Benchmark for D019 V3Sn

### Lattice constant c
| source | value | notes |
|---|---|---|
| PBE | 4.526 Å | calculated |
| PBEsol | 4.468 Å | calculated |
| r2SCAN | 4.506 Å | calculated |
| measured | 4.555 Å | diffraction |

### Lattice constant a
| source | value | notes |
|---|---|---|
| PBEsol | 5.578 Å | calculated |
| r2SCAN | 5.619 Å | calculated |
| PBE | 5.65 Å | calculated |
| measured | 5.694 Å | diffraction |

### Volume
| source | value | notes |
|---|---|---|
| HSE06 | 15.19 Å³/atom | calculated |
| CHGNet 0.3.0 (machine-learned potential) | 15.61 Å³/atom | calculated |
| vdW-DF3-opt2 | 15.25 Å³/atom | calculated |
| MACE-MPA-0 (machine-learned potential) | 15.45 Å³/atom | calculated |
| PET-OMat-S (machine-learned potential) | 15.68 Å³/atom | calculated |
| PBEsol | 15.05 Å³/atom | calculated |
| PET-MAD-S 1.6 (machine-learned potential) | 15.43 Å³/atom | calculated |
| SevenNet-0 (machine-learned potential) | 15.64 Å³/atom | calculated |
| PET-OMAD-S (machine-learned potential) | 15 Å³/atom | calculated |
| r2SCAN | 15.4 Å³/atom | calculated |
| HISS | 15.06 Å³/atom | calculated |
| PBE | 15.64 Å³/atom | calculated |
| LDA | 14.65 Å³/atom | calculated |
| r2SCAN+rVV10 | 15.22 Å³/atom | calculated |
| measured | 15.99 Å³/atom | diffraction |